Calculated properties

DFT-LDA run on Y-124 (Ba2YCu4O8) finished: G (polycrystalline average) = 53.6 GPa, polycrystalline Young's modulus E = 142 GPa, isotropic Poisson's ratio = 0.328, elastic stiffness c11 = 307 GPa, elastic stiffness c12 = 97.4 GPa, elastic stiffness c13 = 128 GPa
DFT (PBE) run on xenotime TmPO4 finished: G (polycrystalline average) = 67.7 GPa, polycrystalline Young's modulus E = 175 GPa, isotropic Poisson's ratio = 0.295, elastic stiffness c11 = 259 GPa, elastic stiffness c12 = 29.0 GPa, elastic stiffness c13 = 96.7 GPa; vs observed: Young's modulus = 162 GPa (polycrystal, 98% dense), Poisson's ratio = 0.303 (polycrystal, 98% dense)
BLYP run on NdScO3 (Pnma) finished: G (polycrystalline average) = 78.1 GPa, polycrystalline Young's modulus E = 200 GPa, isotropic Poisson's ratio = 0.278, elastic stiffness c11 = 260 GPa, elastic stiffness c12 = 102 GPa, elastic stiffness c13 = 107 GPa
rVV10 run on RbTi2(PO4)3 (R-3c, #167) finished: G (polycrystalline average) = 56.4 GPa, polycrystalline Young's modulus E = 146 GPa, isotropic Poisson's ratio = 0.290, elastic stiffness c11 = 161 GPa, elastic stiffness c12 = 66.2 GPa, elastic stiffness c13 = 99.2 GPa
optB86b-vdW run on AlB2-type TaB2 (P6/mmm, #191) finished: G (polycrystalline average) = 196 GPa, polycrystalline Young's modulus E = 485 GPa, isotropic Poisson's ratio = 0.238, elastic stiffness c11 = 599 GPa, elastic stiffness c12 = 142 GPa, elastic stiffness c13 = 216 GPa; vs observed: shear modulus = 228 GPa (powder), Young's modulus = 478 GPa (ceramic, 298 K, extrapolated to zero porosity)
revTPSS run on diamond cubic Si finished: G (polycrystalline average) = 62.8 GPa, polycrystalline Young's modulus E = 154 GPa, isotropic Poisson's ratio = 0.226, elastic stiffness c11 = 157 GPa, elastic stiffness c12 = 61.9 GPa, elastic stiffness c13 = 61.9 GPa; vs observed: shear modulus = 66.2 GPa, Young's modulus = 165 GPa (single crystal, whisker), Poisson's ratio = 0.22 (298 K), C11 = 166 GPa (diamond, single crystal, pure), C12 = 64 GPa (cubic, single crystal, 298 K), C13 = 67.4 GPa (single crystal, sample axes, axes 1 and 2 not cube axes, laser ultrasonics group velocity)
DFT (PBEsol) run on rocksalt YbSe (Fm-3m, #225) finished: G (polycrystalline average) = 44.5 GPa, polycrystalline Young's modulus E = 107 GPa, isotropic Poisson's ratio = 0.199, elastic stiffness c11 = 160 GPa, elastic stiffness c12 = 8.7 GPa, elastic stiffness c13 = 8.7 GPa
DFT (r2SCAN) run on LiI (Fm-3m) finished: G (polycrystalline average) = 13.6 GPa, polycrystalline Young's modulus E = 33.5 GPa, isotropic Poisson's ratio = 0.232, elastic stiffness c11 = 35.7 GPa, elastic stiffness c12 = 13.5 GPa, elastic stiffness c13 = 13.5 GPa; vs observed: shear modulus = 10.89 GPa (rock salt, single crystal, 295 K, Hill average of single-crystal constants, ultrasonic pulse), Young's modulus = 27.45 GPa (NaCl structure, polycrystal, 298 K, Voigt-Reuss-Hill average of single-crystal constants, from single-crystal elastic constants), Poisson's ratio = 0.261 (rock salt, single crystal, 295 K, Hill average of single-crystal constants, ultrasonic pulse), C11 = 29.07 GPa (NaCl structure, single crystal, 298 K, adiabatic, ultrasonic), C12 = 14 GPa (single crystal, 298 K)